First-principles data

[HSE06@PBE] theta-Al2O3: theoretical smallest direct gap = 6.571 eV [lab value: Al2O3 (α, R-3c): band gap 8.7 eV (single crystal)]
[DFT (PBE)] GaSe, sheet: ionization potential = 5.81 eV
[rVV10] GeScSb3S7 (P3m1, #156), -1% strain applied along the [0001] axis: mean transverse strain = 0.170 %
[MACE-MPA-0 (machine-learned potential)] Hg2TeO3 (Pma2) (remark: doubtful: it includes the strain energy of another functional's geometry): energy of formation = -0.75 eV per atom
[DFT (r2SCAN)] In2BAlN4 (I-4, #82): energy of formation = -0.57 eV per atom
[PBE+U] Gd3Pt4Ge6 (P2_1/m, #11): largest spin moment on one atom = 6.920 μB
[DFT (PBE)] SnGe5N8 (I-4, #82): volume = 12.3 Å³ per atom
[DFT (LDA)] MnCoPt6 (P4/mmm, #123), [001]–[100] shear strain: +6.75%: density of states within about 0.2 eV of the Fermi level = 1.339 states/eV per atom, spin polarisation near the Fermi level = -28.93 %, largest spin moment on one atom = 3.528 μB
[DFT (PBE)] Na2TaNbO6 (P4/m, #83): density = 5.642 g/cm³, mean distance to the nearest neighbour = 2.103 Å, lattice constant a = 5.542 Å, lattice constant c = 3.985 Å, mean distance from the Na site to its 8 nearest neighbours = 2.659 Å
[DFT (r2SCAN)] TiO2 (P4_2/nmc, #137): energy of formation = -3.21 eV per atom [lab value: TiO2 (rutile, P42/mnm): formation enthalpy -944 kJ/mol (298 K)]
[DFT (LDA)] Mo2S3Se (P3m1), +1.5% uniaxial strain along [1-100] (remark: doubtful: it includes the strain energy of another functional's geometry): energy relative to the unstrained cell = 5.436 meV/atom
[HSE06@PBE] MgZnO2 (P3m1, #156), (0001) in-plane biaxial strain of +1.5%, no out-of-plane cell relaxation: theoretical smallest direct gap = 3.608 eV [lab value: MgZnO2 (alloy, P63mc): band gap 4.5 eV (film)]
[hybrid DFT (HSE06)] alpha-cristobalite GeO2 (P4_12_12, #92), (001)-plane biaxial strain: -2.4%: theoretical smallest direct gap = 4.979 eV [lab value: unstrained GeO2 (rutile, P42/mnm): band gap 4.68 eV]
[DFT (PBE)] Hf3W3Zn4 (Amm2, #38): energy of formation = 0.15 eV per atom
[DFT (r2SCAN)] In6NP3Sb2 (P3m1), -0.8% uniaxial strain along [1-100]: volume = 26.7 Å³ per atom
[SevenNet-0 (machine-learned potential)] Sn2PbSi2 (R3m, #160): shear modulus (Hill average) = 11.69 GPa, Young's modulus (Hill average) = 32.41 GPa, elastic constant C11 = 65.80 GPa, elastic constant C12 = 38.76 GPa, elastic constant C13 = 39.73 GPa, elastic constant C33 = 60.53 GPa